First-principles data

Task: estimate the r²SCAN result for IrGaSn [I4/mmm].
Answer: incompressibility 135 GPa

Task: estimate the r²SCAN result for Cs8Ga11 [R-3c].
Answer: magnetisation μ0M 0.016 T

Q: What does r²SCAN give for Cu2SnS3 [Imm2]?
A: The average volume per atom is 20.0 A^3/atom.
When Cu2SnS3 (Cc) is measured, the volume is 20.11 Å³/atom (diffraction).

Q: What does r²SCAN give for Zr5Ga2Bi2 [Cmce]?
A: The DOS(EF) (with SOC) is 0.70 per eV per atom.

Task: estimate the r²SCAN result for Ti12SnBi3 [Pmmm].
Answer: avg. Bader vol. (Ti) 14.9 Å3, avg. Bader vol. (Sn) 28.9 Å3 and avg. Bader vol. (Bi) 30.1 Å3

Q: What does r2SCAN+rVV10 give for Ag2PaBr8 [C2/m]?
A: The DOS(EF) (with SOC) is 0.17 per eV per atom.

Task: estimate the r2SCAN+rVV10 result for MnTeSe4 [C2/m].
Answer: stiffness coefficient c44 33.2 GPa, stiffness coefficient c55 20.5 GPa, stiffness coefficient c66 10.9 GPa, stiffness coefficient c15 -12.2 GPa, stiffness coefficient c25 -0.1 GPa and stiffness coefficient c35 -18.6 GPa

Task: estimate the r2SCAN+rVV10 result for KTl2RuCl6 [Pmmn].
Answer: magnitude of the Ru spin magnetic moment with spin-orbit coupling 0.71 μ_B

Task: estimate the r²SCAN result for Mg4AgAu3 [R-3m].
Answer: density of states at the Fermi level 0.28 per eV per atom

Q: What does r2SCAN+rVV10 shifted to the HSE06 gap give for Ca2PbCl6 [P-31m]?
A: The direct absorption onset at α = 1 μm⁻¹ is 5.32 eV, the calculated onset–gap separation (E_onset − E_gap) is 0.07 eV, the direct absorption onset at α = 10 μm⁻¹ is 5.61 eV, the α_dir(589 nm) is 0.00 per μm and the ideal solar cell efficiency η (thickness L = 0.5 μm, direct absorption) is 0.0 %.

Q: What does r2SCAN+U give for YbUSi2O7 [C2]?
A: The magnetic moment per atom is 0.18 Bohr magnetons per atom.

Task: estimate the r²SCAN result for Fe5Sn [P-3m1].
Answer: reflectivity (450 nm) 48 %, reflectivity (550 nm) 51 %, reflectivity (633 nm) 55 % and reflectivity (650 nm) 57 %